DFT results

At the r2SCAN level, the Al1 Pt2 Y1(10-10) surface [P6_3/mmc] (11.2 Å thick) shows a mean nearest-neighbour (NN) spacing of 2.637 Å, a geometric slab thickness excluding atomic radii of 9.688 Å and a shortest interatomic distance of 2.531 Å.
According to PBEsol, SrH2PbO2Br2 [Cm] has a computed width of the largest electronic gap close to EF of 3.116 eV and a computed energy separation between the highest filled and lowest empty states of 3.116 eV.
According to r2SCAN, Ca1 In2 S2 Te2 [C2] has a cell volume per atom of 31.1 Å³ per atom.
According to SevenNet-0 (machine-learned potential), Nb1 Ta6 [R-3] has a minimum optical phonon frequency ω_min at the Γ point (imaginary modes negative) of 57.04 1/cm.
At the PBEsol level, the neutral point defect Hf_Fe in Fe1 Hf1 In5 [Pmmm] (28 atoms per supercell) shows a density of states within about 0.4 eV of the Fermi energy of 0.580 states/eV per atom, a spin polarisation in the vicinity of the Fermi level of -15.30 %, a total spin magnetic moment of the cell of 2.031 μ_B and a maximum spin magnetic moment on a single atom of 1.687 μ_B.
At the MACE-MPA-0 (machine-learned potential) level, rocksalt gallium(II) telluride shows a cell volume per atom of 26.0 Å³ per atom. Measurements on GaTe (C2/m) find a volume of 29.94 Å³/atom (diffraction).
According to rMS-RPBEl, double perovskite Ca2CoTeO6 has a computed electronic band gap of 1.62 eV.
According to PBE0, the point defect Sn_Bi in Bi2 Mo1 O6 [P4_2/mnm] (25% Sn doping) has a total spin magnetic moment of the cell of 1 μ_B and a maximum spin magnetic moment on a single atom of 0.561 μ_B.
According to HSE06, the Au4 Sc1(001) surface [I4/m] (4.0 Å thick) has a density of states within about 0.2 eV of the Fermi energy of 0.438 states/eV per atom.
According to r2SCAN, the Hf1 Mg1 Pd1 Pt1(110) surface [F-43m] (4.6 Å thick) has a mean nearest-neighbour (NN) spacing of 2.638 Å, a geometric slab thickness excluding atomic radii of 2.768 Å and a shortest interatomic distance of 2.579 Å.
According to HSE06+D3(BJ), S5 Se3 Ta1 W3 [Cm] has a density of states within about 0.4 eV of the Fermi energy of 0.191 states/eV per atom.
According to r2SCAN, the As2 Ca2 Pt1(001) surface [C2/m] (9.6 Å thick) has a mean nearest-neighbour (NN) spacing of 2.714 Å, a geometric slab thickness excluding atomic radii of 7.908 Å and a shortest interatomic distance of 2.509 Å.
At the r2SCAN level, the Pb5 Sn1 Te6(010) surface [C2/m] (6.8 Å thick) shows a surface energy γ of 0.47 J m-2.
At the r2SCAN level, the neutral point defect v_Ga (site 4 of 5) in Ga5 N2 P3 [Cm] (30 atoms per supercell) (remark: doubtful: the moment doesn't fit the electron count, so bands are partly filled on this k-mesh) shows a total spin magnetic moment of the cell of 1.768 μ_B and a maximum spin magnetic moment on a single atom of 0.576 μ_B.
At the PBEsol+DMFT level, the Ga2 Pd2 Pt1 Rh1(110) surface [Pmc2_1] (3.6 Å thick) shows a largest paramagnetic-state d-shell local moment at long times of 0.236 μ_B, a maximum equal-time d-shell moment of 1.250 μ_B and an effective mass enhancement of 1.203.
According to PBEsol, a neutral Se vacancy (next to 3 Ni) in a sheet of IrNi3Se8 (36-atom cell) has a density of states within about 0.4 eV of the Fermi energy of 0.539 states/eV per atom.
According to r2SCAN+rVV10, the point defect Cu_Si in modified spinel zinc silicate (1-in-4 replacement) has a total spin magnetic moment of the cell of 3 μ_B and a maximum spin magnetic moment on a single atom of 0.939 μ_B.
According to WC, Ga3 Se4 [P-43m] has a density of states within about 0.4 eV of the Fermi energy of 0.360 states/eV per atom.
According to r2SCAN, the neutral point defect v_Al in Al1 La1 O6 Ti2 [Pmc2_1] (40 atoms per supercell) has a density of states within about 0.4 eV of the Fermi energy of 0.387 states/eV per atom.
At the WC level, the neutral point defect Se_Mo (site 1 of 2) in a sheet of Mo2 Se6 W1 (27-atom cell, chemical potentials of the pure elements) (remark: doubtful: it includes the strain energy of another functional's geometry) shows a ΔEf of 5.27 eV.
According to HSE06, Ag1 Cu3 Hg3 Pt1 [Pmmm] has a density of states within about 0.4 eV of the Fermi energy of 0.266 states/eV per atom.
According to r2SCAN, the Al3 As2 Ga1 Sb2(11-20) surface [P3m1] (4.2 Å thick) has a surface energy γ of 0.49 J m-2.
At the HSE06 level, Ge4 Pb1 S1 Se1 Te3 [Cm] shows a computed electronic band gap of 0.76 eV.
According to BEEF-vdW, Pb substituting for In in La7In [Fm-3m] (1 in 4) has a density of states within about 0.4 eV of the Fermi energy of 1.633 states/eV per atom.
According to LDA, Ge substituting for Ga (site 2 of 5) in In3Ga5P7As [Cm] (1 in 10) (remark: doubtful) has a total spin magnetic moment of the cell of 0.004 μ_B and a maximum spin magnetic moment on a single atom of 0.000 μ_B.
According to PET-OMat-S (machine-learned potential), Be substituting for Al (site 1 of 3) in MoAl5 [P6322] (1 in 40) has a substitution energy E_sub of 0.85 eV.
At the SOGGA level, the point defect As_Si in Fe1 Mn2 Si1 [I4/mmm] (1-in-8 replacement) (remark: doubtful: it includes the strain energy of another functional's geometry) shows a substitution energy E_sub of 1.06 eV.
At the LDA level, the point defect In_Ag in chalcopyrite silver gallium telluride (1-in-8 replacement) (remark: doubtful: it includes the strain energy of another functional's geometry) shows a substitution energy E_sub of 0.90 eV.
According to PET-OMat-S (machine-learned potential), the C1 Cr1 N1 Nb1(11-20) surface [R3m] (4.6 Å thick) has a surface energy γ of 2.36 J m-2.
At the mBEEF level, KNiRhCl6 [P312] shows a maximum spin magnetic moment on a single atom of 1.591 μ_B.
At the HSE06 level, Al4 Ni5 Sc1 [P4/mmm] shows a density of states within about 0.2 eV of the Fermi energy of 0.378 states/eV per atom.
According to r2SCAN, Ba2 Cu1 O7 Si2 [P-42_1m] has a ΔHf of -2.81 eV atom⁻¹.